| crystal | symmetry | theory | average volume per atom [A^3/atom] | expt. |
|---|---|---|---|---|
| In3Se4 | P-3m1, #164 | r2SCAN+rVV10 | 28.9 | - |
| Li2Zn2InGaP4 | P3m1, #156 | HSE06 | 18.3 | - |
| ScCoC2 | P4/nmm, #129 | r2SCAN | 10.0 | - |
| delafossite YCuO2 | R-3m | r2SCAN+U | 15.3 | - |
| Ca3Fe2O7 | P2_1, #4 | r2SCAN | 11.3 | - |
| SrOsIrSi2 | I-4m2, #119 | r2SCAN | 18.1 | - |
| SrTa2Si4O14 | Amm2, #38 | r2SCAN | 15.5 | - |
| AlBSe3 | Cc | r2SCAN+D4 | 20.9 | - |
| VFe4CoSi2 | R3m | r2SCAN | 11.0 | - |
| CuMg14AlO16 | Pmmm | HSE06 | 9.3 | - |
| Li5AgSb2 | P-4m2 | r2SCAN | 17.8 | - |
| Cu2CdSiS4 | Pmn2_1, #31 | r2SCAN | 19.1 | volume = 19.24 Å³/atom (diffraction) |
| Pt2VO6 | C2/m, #12 | r2SCAN+U | 11.0 | - |
| Zr3TaO3NS4 | P21 | r2SCAN | 15.3 | - |
| ScPt3B | Cmm2 | r2SCAN | 14.8 | - |
| InCl | Fm-3m | r2SCAN | 32.5 | InCl (P213): volume = 29.56 Å³/atom (diffraction) |
| Cs2TlAs3P4 | Pnma, #62 | r2SCAN+rVV10 | 30.9 | - |
| AlSiSe3 | P-31m | r2SCAN+rVV10 | 22.8 | - |
| CaMgP2Se6 | R3, #146 | rev-vdW-DF2 | 25.3 | - |
| LiInSn2P4 | I-4, #82 | r2SCAN | 24.5 | - |
| IrSi2 | Fm-3m, #225 | r2SCAN | 15.2 | - |
| BiAsO4 | C2/c, #15 | r2SCAN+rVV10 | 11.2 | BiAsO4 (P21/c): volume = 13.35 Å³/atom (diffraction) |
| Ag3TaS4 | I-42m, #121 | r2SCAN+rVV10 | 23.1 | - |
| TiNb4N14 | Cmmm, #65 | r2SCAN | 12.9 | - |
| In4GeS8 | F-43m, #216 | r2SCAN+rVV10 | 22.5 | - |
| Cs2CdSnSe4 | C2/c, #15 | r2SCAN+rVV10 | 35.4 | - |
| MgBe3Te4 | Pmn2_1, #31 | r2SCAN+rVV10 | 25.0 | - |
| Ca2As2O7 | Imma, #74 | HSE06 | 10.8 | - |
| Zn2HfTiN4 | Cc, #9 | PBEsol | 11.2 | - |
| CaDy3Ni6P6O2 | P4mm, #99 | LDA | 13.6 | - |
| Lu4HfTi3O14 | Cc | r2SCAN+U | 11.9 | - |
| Mg4RhCu | P4/mcc, #124 | r2SCAN | 18.3 | - |